Calculated properties

VHf₃O₈ (space group Amm2, No. 38), lattice parameters set to Hf₃SnO₈ values; PBE; average nearest-neighbour interatomic distance 2.001 angstrom; average of the 4 shortest interatomic distances from the V site 1.962 angstrom
ordered GaAs₀.₂₅Sb₀.₇₅ (space group Amm2, No. 38); PET-OMAD-S (machine-learned potential); ΔE_f -0.15 eV per atom
germanium monosulfide, 2D sheet, uniaxially strained in-plane by +2.4%, normal to a shortest lattice vector; PBEsol; lowest zone-centre optic mode frequency (negative when imaginary) 84.14 cm-1
Sr2GaNbO6 (space group Fm-3m); PBEsol (remark: doubtful); effective mass of electrons 1.18 m₀
Cd₆S₅Se (space group P3m1, No. 156), ε_biax = +0.8% in the (101̄0) plane; PBEsol; effective mass of electrons 0.10 m₀
tetragonal copper iodide; HSE06; calculated E_g (direct) 2.189 eV [experimental value: CuI (F-43m): band gap = 2.95 eV]
Cu₃Ag₃N₂ (space group P4̄m2, No. 115); PBE (remark: without LO-TO splitting); highest phonon wavenumber at q = 0 (without LO–TO splitting) 690 cm-1
Ni₁₂Fe₃Mn (space group P4/mmm, No. 123), ε_biax = +0.8% in the (001) plane; SevenNet-0 (machine-learned potential); strain energy per atom 0.783 meV per atom; mean in-plane stress (negative in compression) 1.392 GPa
Al₅Ni₃ (space group P4/mmm, No. 123), ε_biax = +2% in the (001) plane; PET-MAD-S 1.6 (machine-learned potential); strain energy per atom 1.497 meV per atom; mean in-plane stress (negative in compression) 0.724 GPa
Al₁₀CoMo (space group R3̄, No. 148); PBEsol; lattice constant a 4.881 angstrom; lattice parameter c 25.86 angstrom; density 3.966 g/cm^3; average nearest-neighbour interatomic distance 2.660 angstrom; shortest bond length from Mo to its first coordination sphere 2.713 angstrom; d_max from Mo to its first coordination shell 2.818 angstrom
Sn₂Na₂O₅ (space group P4/mmm, No. 123); PBE (remark: doubtful); DOS within ~0.2 eV of E_F 0.057 states/eV per atom
AgGeN (space group P6₃mc, No. 186); PET-OMat-S (machine-learned potential); ΔE_f 0.27 eV per atom